According to PET-OMat-S (machine-learned potential), Cr2Mn3Ta (#65) has a bulk modulus K of 178 GPa.

At the PBEsol level, AgGaMg2Se4 (#121) shows a bulk modulus K of 53 GPa.

At the PBEsol level, magnesium selenide (#217) shows a bulk modulus K of 35 GPa. When MgSe (Fm-3m) is measured, the bulk modulus is 62.8 GPa (powder, energy-dispersive X-ray diffraction under pressure).

At the SevenNet-0 (machine-learned potential) level, IrLa3Ni2Zn3 (#189) shows a bulk modulus K of 79 GPa.

According to rVV10, MoNbS3Se (#6) has a bulk modulus K of 53 GPa.

According to r2SCAN, GeIr4Si3Zr4 (#6) has a bulk modulus K of 210 GPa.

At the PBEsol level, CsSbSn (#12) shows a bulk modulus K of 16 GPa.

According to PET-OMat-S (machine-learned potential), Sc2MoMn (P4mm) has a bulk modulus K of 83 GPa.